Calculated properties

Compound & Space group & Case & Functional & Remark & Result & experiment \\
\hline
NbTa$_{2}$TiO$_{8}$ & Imm2, No. 44 & (010) facet, 10.3 Å film & DFT-PBEsol & - & density of electronic states g(E) within roughly 0.2 eV on either side of the Fermi level 0.471 states/eV per atom; spin polarisation near the Fermi level 2.67 % & - \\
ordered Ge$_{0.5}$Si$_{0.5}$O$_{2}$ & C222$_{1}$, No. 20 & (110) facet, 5.1 Å film & HSE06@PBE & - & computed E$_{g}$ 6.11 eV & - \\
ordered In$_{0.8}$Ga$_{0.2}$As & Imm2, No. 44 & - & DFT-PBE & - & formation energy -0.25 eV per atom & - \\
NiPtV & C2/c, No. 15 & (001) facet, 4.3 Å film & DFT-PBEsol & - & density of electronic states g(E) within roughly 0.2 eV on either side of the Fermi level 0.915 states/eV per atom & - \\
Rh$_{3}$Te$_{4}$ & C2/m, No. 12 & (001) facet, 11.8 Å film & AM05 & - & work function φ 4.68 eV & - \\
PdCo$_{3}$ & Pmm2, No. 25 & Cu dopant on a Co site (site 3 of 3), 16.7% Cu & DFT-r2SCAN & - & density of electronic states g(E) within roughly 0.4 eV on either side of the Fermi level 0.832 states/eV per atom; spin polarisation near the Fermi level -67.68 %; total spin moment per cell 10.21 Bohr magnetons; maximum local spin moment 2.086 Bohr magnetons & - \\
InGaN2 & R-3m & (10-10) surface, 3.7 Å film & DFT-PBE & - & surface energy per unit area 1.39 J m⁻² & - \\
Sn$_{4}$S$_{5}$Se$_{2}$Te & Cm, No. 8 & - & DFT (LDA) & - & computed energy of the lowest unoccupied state relative to the highest occupied state 0.131 eV & - \\
GeBi$_{3}$SbTe$_{7}$ & P3m1, No. 156 & neutral Sb self-interstitial, 36-atom cell, from the pure elements & DFT-r2SCAN & doubtful: it includes the strain energy of another functional's geometry & ΔE$_{f}$ 2.33 eV & - \\
AgAuF4 & I4/mcm & - & PBEsol+D3(BJ) & - & formation energy -1.05 eV per atom & - \\
Ge2SSe & Pm & sheet, 1 layer & DFT (LDA) & - & hole effective mass (harmonic mean over directions) 0.286 m_e & - \\
ordered In$_{0.5}$Al$_{0.5}$Sb & P3m1, No. 156 & (11-20) facet, 8.9 Å film & optB88-vdW & - & computed direct band gap 1.176 eV & - \\
SiSSe & P3m1, No. 156 & 2D sheet, 3 layers & optB88-vdW & - & cleavage energy 0.37 J m⁻² & - \\
CSi$_{7}$ & P-4m2, No. 115 & neutral missing C atom, 32-atom cell & DFT-PBE & - & density of electronic states g(E) within roughly 0.4 eV on either side of the Fermi level 0.103 states/eV per atom & - \\
InVMnB$_{2}$ & C2/m, No. 12 & - & SevenNet-0 (machine-learned potential) & doubtful: it relaxed to a cell whose proportions differ from the given one's by over 8% & compression modulus 125 GPa & - \\
SnGe$_{5}$ & P3m1, No. 156 & (11-20) facet, 8.4 Å film, hydrogen-capped & DFT-PBE & - & computed direct band gap 0.849 eV & - \\
Ga3AlPAs3 & R3m & (11-20) surface, 7.9 Å film & PET-MAD-S 1.6+D3(BJ) (machine-learned potential) & - & surface energy per unit area 0.90 J m⁻² & - \\
La$_{2}$SO$_{6}$ & C2/c, No. 15 & (001) facet, 4.0 Å film & PET-OMAD-S (machine-learned potential) & - & surface energy per unit area 0.50 J m⁻² & - \\
CsCl-type AlRu & - & neutral N interstitial, 32-atom cell, Al-rich & DFT-r2SCAN & doubtful & ΔE$_{f}$ 0.44 eV & - \\
NiSi & - & (100)-oriented slab, about 10 Å thick, with Al for the outermost Si & DFT (LDA) & - & work function φ 4.31 eV & - \\
CrWO$_{6}$ & P4/n, No. 85 & 2D sheet, 2 layers & rev-vdW-DF2 & doubtful & CBM depth below vacuum 8.57 eV & - \\
CaSO4 & P6222 & neutral Ca vacancy, 36-atom cell, from the pure elements & DFT-PBE & doubtful: it includes the strain energy of another functional's geometry & ΔE$_{f}$ 11.16 eV & - \\
Bi3SbS2Te4 & Cm & sheet, 2 layers & PBEsol+D3(BJ) & - & computed E$_{g}$ 0.52 eV & - \\
half-Heusler SnPdHf & - & - & DFT-r2SCAN & - & unit-cell edge length a 6.318 angstrom & a = 6.299 Å (diffraction) \\
BiSbSeTe$_{2}$ & R3m, No. 160 & 2D sheet, 2 layers & HSE06@PBE & doubtful & CBM depth below vacuum 4.03 eV & - \\
As2K4Zn & R-3m & - & DFT-PBE & doubtful & average high-frequency dielectric constant 5.096 & - \\
PbSi5C6 & P3m1 & neutral O interstitial, 36-atom cell & GFN1-xTB (tight binding) & - & computed largest energy gap near the Fermi level 1.799 eV; computed energy of the lowest unoccupied state relative to the highest occupied state 1.799 eV & - \\
TiWAl4 & Amm2 & - & DFT-PBE & - & unit-cell edge length a 4.050 angstrom; b-axis lattice constant 3.852 angstrom; unit-cell parameter c 11.96 angstrom & - \\
TaSn2S5Se & P3m1 & Br substituting for S (site 4 of 5), 1 in 20 & PBE+D3(BJ) & - & density of electronic states g(E) within roughly 0.4 eV on either side of the Fermi level 0.204 states/eV per atom & - \\
Al$_{2}$O$_{3}$ & P3$_{1}$21, No. 152 & (0001) facet, 11.0 Å film & DFT-PBEsol & - & computed direct band gap 3.650 eV & bulk Al2O3 (R-3c): band gap = 9.0 eV \\
ZnCaC$_{2}$O$_{6}$ & R-3, No. 148 & - & PBE0@PBE & - & computed E$_{g}$ 7.02 eV & - \\
Ni3Zn2Al & P4/mmm & (101) surface, 8.0 Å film & DFT-PBE & - & average nearest-neighbor distance ⟨d$_{NN}$⟩ 2.447 angstrom; slab thickness d between the centres of the outermost atoms 6.914 angstrom; shortest interatomic contact 2.392 angstrom & - \\